Simulation summary

Compound & Space group & Case & Theory & Remark & Result & experimental value \\
\hline
Y$_{6}$As$_{5}$S & C2/m & neutral S interstitial (S$_{\mathrm{i}}$), 36-atom cell, chemical potentials of the pure elements & HSE06 hybrid DFT & doubtful: it includes the strain energy of another functional's geometry & formation energy 1.67 eV & - \\
Ti$_{2}$MgC & P6$_{3}$/mmc & (11$\bar{2}$0)-oriented surface, thickness t = 7.7 Å & r2SCAN meta-GGA & - & WF 3.46 eV & - \\
CZTS & I$\bar{4}$ & - & Hartree-Fock & - & computed width of the largest electronic gap close to E$_{F}$ 8.771 eV; computed gap between the highest occupied and lowest unoccupied levels 8.771 eV & - \\
LaRuZn & - & (10-10) film, about 12 Å thick (on the ordered crystal's own axes), with Y for the outermost La & r2SCAN meta-GGA & - & density of states within about 0.2 eV of the Fermi energy 0.625 states/eV per atom & - \\
Al$_{4}$W$_{2}$Sc & I4/mmm & In at the Al position (InAl), 1-in-16 replacement & DFT (PBEsol) & - & substitution energy E$_{sub}$ 0.98 eV & - \\
AlLa$_{2}$Si & P2$_{1}$/m & (110)-oriented surface, thickness t = 10.0 Å & HISS & - & density of states within about 0.2 eV of the Fermi energy 0.441 states/eV per atom & - \\
Ni$_{3}$Co & I4/mmm & - & HSE06 hybrid DFT & doubtful: the run may have ended in a false, metastable or unconverged electronic or spin state & density of states within about 0.4 eV of the Fermi energy 0.418 states/eV per atom; spin polarization near E$_{F}$ -52.36 % & - \\
NbV3Mo2Al2 & C2 & - & r2SCAN meta-GGA & - & formation energy -0.22 eV atom⁻¹ & - \\
ZrHf$_{3}$Se$_{7}$Te & P3m1 & Cl at the Se position (ClSe) (site 5 of 7), 1-in-21 replacement & optB88-vdW & - & density of states within about 0.4 eV of the Fermi energy 0.272 states/eV per atom & - \\
ScPdGa & - & (001) film, about 8 Å thick & DFT (PBEsol) & - & WF 4.36 eV & - \\
In$_{4}$CuAg$_{3}$Te$_{8}$ & P$\bar{4}$ & Ge at the In position (GeIn) (site 2 of 3), 1-in-8 replacement & HSE06 hybrid DFT & - & computed width of the largest electronic gap close to E$_{F}$ 0.281 eV; computed gap between the highest occupied and lowest unoccupied levels 0.000 eV & - \\
Ga$_{2}$Ir$_{3}$Fe & P4/mmm & (101)-oriented surface, thickness t = 11.4 Å & DFT (PBEsol) & - & WF 4.63 eV & - \\
silver antimony sulfide & Pnma & (100)-oriented surface, thickness t = 12.4 Å & HSE06 hybrid DFT & - & computed smallest valence-to-conduction band gap at the same k-point 1.332 eV & bulk AgSbS2 (miargyrite, monoclinic, Cc): band gap = 1.72 eV (powder, diffuse reflectance spectroscopy) \\
L12 Cu$_{3}$Au & Pm$\bar{3}$m & Co at the Cu position (CoCu), 1-in-24 replacement & r2SCAN meta-GGA & - & density of states within about 0.4 eV of the Fermi energy 0.301 states/eV per atom; spin polarization near E$_{F}$ -6.29 %; total magnetic moment per cell 1.754 μ_B; highest spin magnetic moment among all atomic sites 1.948 μ_B & - \\
SnZn$_{3}$Ca$_{4}$ & R$\bar{3}$m & (10$\bar{1}$0)-oriented surface, thickness t = 7.5 Å & r2SCAN meta-GGA & - & mean nearest-neighbour distance 3.089 Å; distance between the top and bottom atomic planes of the slab 6.432 Å; minimum atomic pair distance r$_{min}$ 2.965 Å & - \\
Ru$_{3}$Sr$_{2}$O$_{8}$ & C2/m & (110)-oriented surface, thickness t = 10.8 Å & HSE06 hybrid DFT & - & electron affinity 2.97 eV & - \\
AgAuSn & F-43m & (110) surface, 11.3 Å film & HSE06 hybrid DFT & doubtful: it includes the strain energy of another functional's geometry & specific surface energy 0.73 J m-2 & - \\
strontium iron niobate & P2$_{1}$/c & (010)-oriented surface, thickness t = 5.6 Å & HISS & not the ground state & highest spin magnetic moment among all atomic sites 3.973 μ_B & - \\
ZnZr$_{8}$O$_{9}$ & R3 & distant pair & HSE06 hybrid DFT & - & density of states within about 0.4 eV of the Fermi energy 0.301 states/eV per atom & - \\
Fe3PtNi2 & P4/mmm & (110) surface, 7.3 Å film & r2SCAN meta-GGA & - & net magnetization 1.85 μB/atom & - \\
In$_{3}$Pd$_{2}$Sc$_{3}$ & P$\bar{6}$2m & (10$\bar{1}$0)-oriented surface, thickness t = 6.4 Å & r2SCAN+rVV10+SOC & - & WF 3.79 eV & - \\
ZrV2O7 & Pa-3 & In substituting for Zr, 1 in 4 & LDA+U & - & computed width of the largest electronic gap close to E$_{F}$ 2.670 eV; computed gap between the highest occupied and lowest unoccupied levels 0.000 eV & undoped ZrV2O7 (Pa-3): optical gap = 2.05 eV (ceramic, 298 K, UV-vis absorption) \\
Ir$_{5}$Ta$_{3}$ & Cmmm & neutral Ir-site vacancy (VIr) (site 1 of 3), supercell of 32 atoms, under iridium-rich conditions & BEEF-vdW & doubtful: it includes the strain energy of another functional's geometry & formation energy 2.32 eV & - \\
RhNb$_{5}$Ta$_{4}$ & P4/mmm & (110)-oriented surface, thickness t = 9.2 Å & DFT (PBEsol) & - & WF 4.64 eV & - \\